Computed values

Task: estimate the isotropic Eliashberg theory in PBEsol result for AlBeRhLi [F-43m].
Answer: isotropic Eliashberg T_c 1.3 K

Task: estimate the isotropic Eliashberg theory in PBEsol result for Hf3TiC3N [Pm-3m].
Answer: isotropic Eliashberg T_c 0.3 K

Task: estimate the isotropic Eliashberg theory in PBEsol result for Cu2LaBaSb2 [P-3m1].
Answer: isotropic Eliashberg T_c 0.1 K

Q: What does isotropic Eliashberg theory in PBEsol give for Rh2H3 [P-4m2]?
A: The isotropic Eliashberg T_c is 0.9 K.

Task: estimate the isotropic Eliashberg theory in PBEsol result for Be2LaSi2 [I4/mmm].
Answer: isotropic Eliashberg T_c 3.5 K

Task: estimate the isotropic Eliashberg theory in PBEsol result for PbNbS2 [P63/mmc].
Answer: isotropic Eliashberg T_c 0.0 K

Task: estimate the isotropic Eliashberg theory in PBEsol result for Rh6CaSb4 [P-6m2].
Answer: isotropic Eliashberg T_c 0.0 K

Task: estimate the isotropic Eliashberg theory in PBEsol result for NbSiAs [P4/nmm].
Answer: isotropic Eliashberg T_c 0.0 K
In experiments on it, the superconducting temperature is 8.2 K (PbFCl type).

Task: estimate the isotropic Eliashberg theory in PBEsol result for TlAg2Ca [Pmma].
Answer: isotropic Eliashberg T_c 0.1 K

Task: estimate the isotropic Eliashberg theory in PBEsol result for PdAg2H2 [P-3m1].
Answer: isotropic Eliashberg T_c 1.3 K

Task: estimate the isotropic Eliashberg theory in PBEsol result for SnSrP [P4/nmm].
Answer: isotropic Eliashberg T_c 0.5 K
In experiments on it, the superconducting temperature is 2.3 K (by heat capacity, on a single crystal).

Task: estimate the isotropic Eliashberg theory in PBEsol result for Al3La [Pm-3m].
Answer: isotropic Eliashberg T_c 0.6 K